Calculated properties

crystal  symmetry  method  result  measured
lithium strontium nickel nitride (LiSr2NiN2)  #47  DFT-r2SCAN  calculated density 4.28 g cm⁻³; electronic density of states at the Fermi level N(EF) 0.22 per eV per atom  -
K2CdPb  Cmcm  r²SCAN+rVV10  total magnetic moment per atom 0.0 μB/atom  -
Ti-Fe-Cu compound Ti2FeCu  #225  DFT-PBE  total magnetic moment per atom 0.0 μB/atom  -
Cs3NiO6  #2  r²SCAN+U  calculated min. direct gap 0.79 eV  -
Cr2VO6  Cm  r²SCAN+U  largest site-resolved magnetic moment 2.14 Bohr magnetons; magnetic polarization J 0.67 T; absolute spin polarisation at the Fermi level 100 %; FM stabilisation energy against the most favourable competing order 8 meV per magnetic atom  -
Ru-Pd-Pt-Pb compound RuPdPt7Pb  #139  the learned potential PET-MAD, at its own relaxed structure and not DFT's  V0 (MLIP-relaxed structure) 15.85 Å^3/atom; formation energy from a machine learning potential at its own optimized geometries -0.068 eV/atom; MLIP energy above competing phases (MLIP-relaxed structures) 24 meV atom⁻¹  -
β-BiKS2  -  G0W0 with spin-orbit coupling  calculated band gap Eg 1.7 eV  band gap 1.55 eV (powder, diffuse reflectance)
dysprosium platinum copper germanide (DyPtCuGe2)  #129  DFT-PBE  shear modulus 35.7 GPa; elastic modulus (E) 97 GPa  -